Simulation summary

We ran r2SCAN on BaAu3Ge in #129 and found that its nearest neighbours (Au–Ge) is 2.54 Å and its nearest neighbours (Ba–Au) is 3.41 Å. We ran r2SCAN on Ag3Cd2GeO6 in #12 and found that its nearest neighbours (Ge–O) is 1.91 Å, its nearest neighbours (Ag–O) is 2.04 Å and its nearest neighbours (Cd–O) is 2.28 Å. We ran r2SCAN on NbPd2Ge3 in #26 and found that its mean interband ε2 from 800 to 2500 nm is 32. We ran r2SCAN on CeAu2ZnGe in #107 and found that its states at Fermi level with spin-orbit coupling is 0.42 per eV per atom. We ran r2SCAN+rVV10 on KLiCu2Cl4 in #23 and found that its electrons per atom (filled shells, K 3p) is 6.0, its band centre from the valence band top (filled shells, K 3p) is -13.67 eV, its electrons per atom (filled shells, Cu 3d) is 9.8, its band centre from the valence band top (filled shells, Cu 3d) is -1.48 eV, its electrons per atom (filled shells, Cl 3p) is 5.7 and its band centre from the valence band top (filled shells, Cl 3p) is -4.23 eV. When Rb2B12H12 in Fm-3 is calculated with r2SCAN, the field gradient's asymmetry (H) is 0.05, the quadrupole coupling size (H) is 0.136 MHz and the highest NQR line (H) is 0.104 MHz. When monoclinic BaBiO3 in #12 is calculated with r2SCAN, the mean electron effective mass is 0.25 m_e. When hexagonal K3Sb is calculated with r2SCAN+rVV10 shifted to the HSE06 gap, the calculated onset above band gap is 0.08 eV, the onset of direct absorption at 10 per μm is 2.00 eV, the direct absorption at 589 nm is 18 per μm and the efficiency of an ideal solar cell 0.5 μm thick by direct absorption is 29.2 %. We ran r2SCAN+rVV10 on GeSe in #166 and found that its electron density of states mass is 1.2 m_e, its effective density of conduction states at 300 K is 3.5e+19 per cm³, its distance to the next conduction band is 0.37 eV, its hole mass is 0.52 m_e, its hole density of states mass is 1.0 m_e and its effective density of valence states at 300 K is 2.5e+19 per cm³. When Cu2GeSe3 in #9 is calculated with HSE06, the calculated band gap is 0.5 eV. In experiments on it, the band gap is 0.81 eV (300 K, optical absorption edge). We ran r2SCAN on the 121Sb Mössbauer spectrum of Ni2FeSbO6 in R3 and found that its isomer shift against InSb (Sb) is 7.21 mm/s, its quadrupole coupling (Sb) is -0.95 mm/s, its field gradient Vzz (Sb) is 2.17 ×10²¹ V/m² and its field gradient's asymmetry (Sb) is 0.00. We ran r2SCAN on RbNaPbO3 in #15 and found that its electron mass (along c) is 0.39 m_e, its electron mass (along b) is 0.46 m_e and its electron mass (normal to the bc plane) is 0.48 m_e. We ran r2SCAN on Pt7Ga3 in #12 and found that its elastic constant (C44) is 65.7 GPa, its elastic constant (C55) is 53.0 GPa, its elastic constant (C66) is 69.2 GPa, its elastic constant (C15) is 7.5 GPa, its elastic constant (C25) is 9.1 GPa and its elastic constant (C35) is -7.4 GPa. When ZrCu3 in Fm-3m is calculated with r2SCAN, the interband ε2 (3 eV) is 10 and the interband ε2 (5 eV) is 10. We ran r2SCAN on FeRhAu in #63 and found that its mean Bader basin volume (Fe) is 10.1 Å³, its mean Bader basin volume (Rh) is 16.2 Å³ and its mean Bader basin volume (Au) is 18.0 Å³. When Cs2VSe2S in #12 is calculated with r2SCAN+rVV10, the mean electron effective mass is 3.70 m_e. We ran r2SCAN on ZrTiFe in #74 and found that its nearest neighbours (Ti–Fe) is 2.59 Å and its nearest neighbours (Zr–Fe) is 2.93 Å. We ran r2SCAN+U on BaFeO4 in #62 and found that its electron mass (along b) is 2.5 m_e, its electron mass (along a) is 28 m_e and its electron mass (along c) is 32 m_e. We ran r2SCAN on LiHgZn2F8 in Cmmm and found that its sizes of spin moments (with spin-orbit coupling, Hg) is 0.28 μB. We ran r2SCAN on MnPt2 in Cmcm and found that its volume is 15 Å³/atom. When Ta2Cr4Zn3C3 in C2/c is calculated with r2SCAN, the states at the Fermi level per eV per atom of its element (Ta 5d) is 0.36, the states at the Fermi level per eV per atom of its element (Cr 3d) is 0.43, the states at the Fermi level per eV per atom of its element (Zn 3d) is 0.010 and the states at the Fermi level per eV per atom of its element (C 2p) is 0.044. When Fr2BeSe2 in #12 is calculated with r2SCAN+rVV10, the nearest neighbours (Be–Se) is 2.09 Å and the nearest neighbours (Fr–Se) is 3.48 Å. When LaMgCuSi2 in #119 is calculated with r2SCAN, the mean Bader charge (La) is 1.46 e, the mean Bader charge (Mg) is 1.56 e, the mean Bader charge (Cu) is -0.38 e and the mean Bader charge (Si) is -1.32 e. When LaPTe in #62 is calculated with r2SCAN+rVV10, the field gradient Vzz (Te) is 6.50 ×10²¹ V/m² and the field gradient's asymmetry (Te) is 0.70.